Simulation summary

With r2SCAN shifted to the HSE06 gap, we obtain for orthorhombic ZnSb (Pbca) a refractive index along the a axis at 589 nm of 7.60, a refractive index along the b axis at 589 nm of 5.38 and a real part of the refractive index for E ∥ c at 589 nm of 5.32. In experiments on it, the refractive index is 4.25 (single crystal, along b, polarised mid-infrared interference fringes) and the refractive index is 4.3 (single crystal, along c, polarised mid-infrared interference fringes).

Calculations on HgCrSbCl6 (P312) with r2SCAN+U+rVV10 shifted to the HSE06 gap yield a no(589 nm) of 2.27 and a real part of the refractive index for E ∥ c at 589 nm of 2.51.

Calculations on AsPS3 (Ima2) with r2SCAN+rVV10 shifted to the HSE06 gap yield a refractive index along the a axis at 589 nm of 2.04, a refractive index along the b axis at 589 nm of 2.36 and a real part of the refractive index for E ∥ c at 589 nm of 2.68.

With r2SCAN+U+rVV10 shifted to the HSE06 gap, we obtain for LiTiCl4 (P2/m) a principal refractive index at 589 nm (axis inclined 30° to c) of 1.84, a refractive index along the b axis at 589 nm of 1.91 and an index of refraction at 589 nm along a principal axis tilted 30° from a of 2.00. Measurements on LiTiCl4 (phase not stated) find a refractive index of 1.876 (single crystal, least principal value).

Calculations on CsNaAsH (P3m1) with r2SCAN+rVV10 shifted to the HSE06 gap yield a no(589 nm) of 2.52 and a real part of the refractive index for E ∥ c at 589 nm of 2.28.

Calculations on RbNpCl6 (P-31c) with r2SCAN+rVV10 shifted to the HSE06 gap yield a no(589 nm) of 1.87 and a real part of the refractive index for E ∥ c at 589 nm of 1.83.

Calculations on Bi5Os2O12 (C2/m) with r2SCAN shifted to the HSE06 gap yield a refractive index at 589 nm in a direction 20° from the b axis of 1.95, an index of refraction at 589 nm along a principal axis tilted 33° from a of 2.18 and a principal refractive index at 589 nm (axis inclined 49° to c) of 2.78.

With r2SCAN+rVV10 shifted to the HSE06 gap, we obtain for CsKS3 (Cmc2_1) a refractive index along the a axis at 589 nm of 2.27, a refractive index along the b axis at 589 nm of 1.90 and a real part of the refractive index for E ∥ c at 589 nm of 2.03.

Calculations on ordered Y2CSe0.5S0.5 (P-6m2) with r2SCAN shifted to the HSE06 gap yield a no(589 nm) of 3.09 and a real part of the refractive index for E ∥ c at 589 nm of 3.52.

With r2SCAN shifted to the HSE06 gap, we obtain for KY(CO3)2 (C2/c) a principal refractive index at 589 nm (axis inclined 25° to c) of 1.56, an index of refraction at 589 nm along a principal axis tilted 45° from a of 1.69 and a refractive index along the b axis at 589 nm of 1.69.

Calculations on C12H12CdO6 (C222_1) with r2SCAN+rVV10 shifted to the HSE06 gap yield a refractive index along the a axis at 589 nm of 2.07, a refractive index along the b axis at 589 nm of 1.87 and a real part of the refractive index for E ∥ c at 589 nm of 1.89.

Calculations on SrRh2O4 (Pnma) with r2SCAN shifted to the HSE06 gap yield a refractive index along the a axis at 589 nm of 2.71, a refractive index along the b axis at 589 nm of 2.78 and a real part of the refractive index for E ∥ c at 589 nm of 2.73.

Calculations on HgUO4 (Cmmm) with r2SCAN+rVV10 shifted to the HSE06 gap yield a refractive index along the a axis at 589 nm of 2.12, a refractive index along the b axis at 589 nm of 2.22 and a real part of the refractive index for E ∥ c at 589 nm of 2.20.

Calculations on Al4SnSe7 (Pc) with r2SCAN+rVV10 shifted to the HSE06 gap yield a refractive index along the b axis at 589 nm of 2.55, an index of refraction at 589 nm along a principal axis tilted 3° from a of 2.57 and a refractive index at 589 nm for light polarized nearly perpendicular to the ab plane of 2.66.

With r2SCAN+rVV10 shifted to the HSE06 gap, we obtain for CaHI (P4/nmm) a no(589 nm) of 2.12 and a real part of the refractive index for E ∥ c at 589 nm of 2.11.

Calculations on CsSm2CuS4 (Cmcm) with r2SCAN+rVV10 shifted to the HSE06 gap yield a refractive index along the a axis at 589 nm of 2.58, a refractive index along the b axis at 589 nm of 2.45 and a real part of the refractive index for E ∥ c at 589 nm of 2.65.

With r2SCAN+rVV10 shifted to the HSE06 gap, we obtain for ordered Ba0.25Sr0.25Ca0.5Te (P2/m) a refractive index along the b axis at 589 nm of 2.58, an index of refraction at 589 nm along a principal axis tilted 9° from a of 2.58 and a refractive index at 589 nm for light polarized nearly perpendicular to the ab plane of 2.60.

With r2SCAN shifted to the HSE06 gap, we obtain for Rb3Ta(O2)4 (I-42m) a no(589 nm) of 1.65 and a real part of the refractive index for E ∥ c at 589 nm of 1.74.

With r2SCAN+rVV10 shifted to the HSE06 gap, we obtain for Rb5AuSb2 (R-3m) a no(589 nm) of 2.95 and a real part of the refractive index for E ∥ c at 589 nm of 4.60.

With r2SCAN shifted to the HSE06 gap, we obtain for PbLu2S4 (Pnma) a refractive index along the a axis at 589 nm of 2.83, a refractive index along the b axis at 589 nm of 2.84 and a real part of the refractive index for E ∥ c at 589 nm of 2.84.

With r2SCAN+rVV10 shifted to the HSE06 gap, we obtain for C8H10N16O5 (C2/c) an index of refraction at 589 nm along a principal axis tilted 23° from a of 1.79, a refractive index along the b axis at 589 nm of 1.94 and a principal refractive index at 589 nm (axis inclined 19° to c) of 2.34.

With r2SCAN+U shifted to the HSE06 gap, we obtain for LiMn2Cr3O8 (R3m) a no(589 nm) of 2.25 and a real part of the refractive index for E ∥ c at 589 nm of 2.35.

With r2SCAN shifted to the HSE06 gap, we obtain for Ac3Mg2VO9 (P-3m1) a no(589 nm) of 2.33 and a real part of the refractive index for E ∥ c at 589 nm of 2.37.

Calculations on ordered K0.5Li0.5HgF4 (P-1) with r2SCAN shifted to the HSE06 gap yield a principal refractive index at 589 nm (axis inclined 50° to c) of 1.50, a principal refractive index at 589 nm (axis inclined 47° to c) of 2.21 and an index of refraction at 589 nm along a principal axis tilted 37° from a of 2.60.